Calculated properties

Calculations on wurtzite BeO [P63mc] (-1% uniaxial strain along [1-100]) with HISS yield a calculated electronic band gap of 10.9 eV. Experiment gives unstrained BeO (wurtzite, P63mc) a band gap of 10.6 eV.

Calculations on PtHgCl₆ [#12] (uniaxial [001] strain of +1.5%) with HSE06+D3 yield a calculated electronic band gap of 2.6 eV.

Calculations on ordered MgS₀.₅Te₀.₅ [#122] with evGW0@r2SCAN yield a calculated electronic band gap of 4.2 eV.

Calculations on RuTi₃CN₃ [#99] with HISS yield a calculated electronic band gap of 0.0 eV.

With r2SCAN+D3(BJ), we obtain for CaBiO2Cl [P21/m] a calculated electronic band gap of 4.0 eV.

Calculations on Na₂RbSbSeS₃ [#8] with evGW@r2SCAN yield a calculated electronic band gap of 4.7 eV.

Calculations on ordered Sc₀.₇₅Ga₀.₂₅N [#47] (ε_biax = +1.6% in the (010) plane) with revTPSS yield a calculated electronic band gap of 0.5 eV.

Calculations on Zn₄CdTe₄S [#82] with r2SCAN+rVV10 yield a calculated electronic band gap of 1.6 eV.

Calculations on ordered Sn₀.₅Ge₀.₅ [#12] with HSEsol yield a calculated electronic band gap of 0.0 eV.

Calculations on B₃NP₂ [#44] (uniaxial [010] strain of +1.5%) with PBEsol0 yield a calculated electronic band gap of 2.1 eV.

With DFT (LDA), we obtain for Ru2GaAl [Fm-3m] (on the lattice of Co2GaAl) a calculated electronic band gap of 0.0 eV.

With DFT-r2SCAN, we obtain for anatase-type ZrO2 [I41/amd] (at 4 GPa) a calculated electronic band gap of 4.5 eV. Measurements on ZrO2 (monoclinic, P21/c) at ambient pressure find a band gap of 5.83 eV (direct).

With DFT-HSE06, we obtain for K2LiGaF6 [Fm-3m] a calculated electronic band gap of 9.0 eV.

With HSE12s+SOC, we obtain for VZr₃Ti₄Ge₄ [#121] a calculated electronic band gap of 0.0 eV.

Calculations on wurtzite aluminum antimonide [#186] with DFT-HSE06 yield a calculated electronic band gap of 1.6 eV. In the lab, AlSb (zincblende, F-43m) shows a band gap of 1.62 eV.

With HSE12, we obtain for La4S2TeSeH4 [C2/m] a calculated electronic band gap of 3.0 eV.

With rVV10, we obtain for PbBr3 [C2/m] a calculated electronic band gap of 1.6 eV.

Calculations on TaSc₂LiO₆ [#146] (ε_biax = +0.75% in the (0001) plane) with r2SCAN+D3(BJ) yield a calculated electronic band gap of 4.7 eV.

With DFT-HSE06, we obtain for Zn₄Hg₃Se₇ [#146] a calculated electronic band gap of 1.1 eV.

Calculations on ordered Mg₀.₅Zn₀.₅Se [#160] with DFT-HSE06 yield a calculated electronic band gap of 2.8 eV.

Calculations on Nb₂TaSiC₄ [#156] (at 4.5 GPa) with DFT-HSE06 yield a calculated electronic band gap of 0.0 eV.

With DFT-r2SCAN, we obtain for InTl₂Mo₃Hf₆ [#65] a calculated electronic band gap of 0.0 eV.

With rMS-RPBEl, we obtain for VMoPd [P4/nmm] a calculated electronic band gap of 0.0 eV.

With DFT-HSE06, we obtain for ordered Cd₀.₅Hg₀.₅Te [#31] a calculated electronic band gap of 0.7 eV.